DFT results

When rhombohedral KAl3S2O14H6 (R-3m) is calculated with r2SCAN0, the bulk modulus is 66 GPa.

When strontianite (SrCO3) (Pnma) is calculated with r2SCAN+D4, Reuss's bound, as under hydrostatic pressure, the bulk modulus is 64 GPa. Measurements on SrCO3 (Pnma) find a bulk modulus of 59 GPa (strontianite (aragonite type), single crystal, 298 K, adiabatic, aggregate from single-crystal stiffnesses, Brillouin spectroscopy).

We ran r2SCAN+rVV10 on alpha-quartz-type GaAsO4 and found that its bulk modulus is 40 GPa.

When cubic Al2Y (Fd-3m) is calculated with revTPSS, the bulk modulus is 85 GPa. As measured, it has a bulk modulus of 80 GPa.

When half-Heusler TiNiSn (F-43m) is calculated with r2SCANh, the bulk modulus is 143 GPa. In experiments on TiNiSn (F-43m), the bulk modulus is 124.9 GPa.

When triclinic WCuO4 is calculated with revPBE+D3, Reuss's bound, as under hydrostatic pressure, the bulk modulus is 78 GPa. In the lab, it shows a bulk modulus of 139 GPa (triclinic cuproscheelite, high-pressure powder x-ray diffraction).

We ran BEEF-vdW on scheelite-type MoCaO4 (I4_1/a) and found that its bulk modulus is 67 GPa. In experiments on it, the bulk modulus is 81.92 GPa (293 K, adiabatic, Hill average from single-crystal elastic constants).

We ran r²SCAN on Y-124 (Cu4YBa2O8) and found that its bulk modulus is 117 GPa. Measurements on it find a bulk modulus of 106 GPa (Birch equation fit to low-pressure data, with B'=39, neutron diffraction under pressure).

We ran RPA on rutile MnF2 (P4_2/mnm) (r2SCAN+U relaxed structure) and found that its bulk modulus is 98 GPa. Experimentally, it has a bulk modulus of 86 GPa.

We ran PBE0 on Al2ZnO4 spinel and found that its bulk modulus is 212 GPa. Experimentally, it has a bulk modulus of 201.7 GPa (gahnite, powder, isothermal, third-order Birch-Murnaghan, unusually high K' = 7.62).

When KI (Fm-3m) is calculated with HSE06, the bulk modulus is 11 GPa. Experimentally, it has a bulk modulus of 11.7 GPa (rocksalt, 293 K).

We ran HSEsol, Reuss's bound, as under hydrostatic pressure on hedenbergite (FeCaSi2O6) and found that its bulk modulus is 113 GPa. Measurements on FeCaSi2O6 (C2/c) find a bulk modulus of 119 GPa (hedenbergite, powder, isothermal, pressure derivative assumed 4, static compression).

When Tl3AsSe3 (R3m) is calculated with GGA-PBE, the bulk modulus is 12 GPa.

When monoclinic ZrO2 (P21/c) is calculated with vdW-DF3-opt2, Reuss's bound, as under hydrostatic pressure, the bulk modulus is 151 GPa. Measurements on it find a bulk modulus of 210 GPa (ZrO2 type, 7-coordinated).

We ran PBE+D3, Reuss's bound, as under hydrostatic pressure on portlandite CaO2H2 and found that its bulk modulus is 36 GPa. Measurements on it find a bulk modulus of 32.4 GPa (trigonal portlandite (brucite group), single crystal, Brillouin spectroscopy).

When rock salt SrO is calculated with r2SCAN0, the bulk modulus is 98 GPa. Measurements on SrO (Fm-3m) find a bulk modulus of 89 GPa.